Computed values

* CsCeMnO3 [Cmcm]: r²SCAN+U electron mass (along b) 0.43 m_e, electron mass (along c) 0.44 m_e, electron mass (along a) 0.47 m_e
* PbTe [Cm, monoclinic]: r²SCAN+rVV10 volume 35 Å³/atom; vs measured: PbTe (Fm-3m): volume = 33.73 Å³/atom (diffraction)
* SrPbGeO5 [C2/c, monoclinic]: r2SCAN electrons per atom (filled shells, Ge 4p) 1.0, band centre from the valence band top (filled shells, Ge 4p) -3.28 eV, electrons per atom (filled shells, O 2p) 5.0, band centre from the valence band top (filled shells, O 2p) -1.70 eV
* Bi(HF)(BF4)2F [P21/m, monoclinic]: r²SCAN shifted to the HSE06 gap + SOC refractive index at long wavelengths 1.51, electronic permittivity 2.29, refractive index at 589 nm 1.53, birefringence at long wavelengths 0.012, birefringence at 589 nm 0.013, Abbe number 51
* ScMo2O7F [P2/c, monoclinic]: r2SCAN nearest neighbours (Mo–O) 1.71 Å, nearest neighbours (Sc–F) 2.03 Å
* Ba2BiOsO6 [R-3, rhombohedral]: r2SCAN electron mass (in the ab plane) 1.3 m_e, electron mass (along c) 0.97 m_e
* Mg2CoIrAs2 [Ibam, orthorhombic]: r2SCAN field gradient Vzz (Mg) -1.44 ×10²¹ V/m², field gradient's asymmetry (Mg) 0.03, quadrupole coupling size (Mg) 6.95 MHz, highest NQR line (Mg) 2.09 MHz, field gradient Vzz (Co) -1.48 ×10²¹ V/m², field gradient's asymmetry (Co) 0.91
* Y4RuGa [C2/c, monoclinic]: r2SCAN quadrupole coupling size (Ga) 27.8 MHz, highest NQR line (Ga) 13.9 MHz
* Na2PbCuF6 [P21/c, monoclinic]: r²SCAN+U electrons per atom (filled shells, Pb 6s) 1.9, band centre from the valence band top (filled shells, Pb 6s) -4.90 eV, electrons per atom (filled shells, Pb 6p) 0.7, band centre from the valence band top (filled shells, Pb 6p) -3.62 eV, electrons per atom (filled shells, Cu 3d) 9.1, band centre from the valence band top (filled shells, Cu 3d) -3.21 eV
* SrBiSbO6 [P-31c, trigonal]: r2SCAN electrons per atom (filled shells, Sb 5p) 1.0, band centre from the valence band top (filled shells, Sb 5p) -3.77 eV, electrons per atom (filled shells, O 2p) 5.0, band centre from the valence band top (filled shells, O 2p) -1.62 eV
* NaNiPu2S4 [Cmcm, orthorhombic]: r2SCAN net moment 1.1 μB/atom
* Ce(SO4)(OH) [P21/c, monoclinic]: r²SCAN+U volume 12 Å³/atom; vs measured: volume = 11.77 Å³/atom (293 K, diffraction)
* C11H14N2O5 [P21, monoclinic]: r²SCAN+rVV10 energy above hull 192 meV/atom, cohesive energy 4.80 eV/atom, density 1.50 g/cm³
* Sr2CoN2 [I4/mmm]: HSE06 theoretical least direct gap 2.35 eV
* Na4PbGe2Te6 [C2]: r²SCAN+rVV10 energy of formation -0.7 eV/atom
* NaC2O2 [P21/c, monoclinic]: r²SCAN + SOC valence spin splitting 0.00 meV, valence spin splitting coefficient α 0.00 eV Å, conduction spin splitting 0.00 meV, conduction spin splitting coefficient α 0.00 eV Å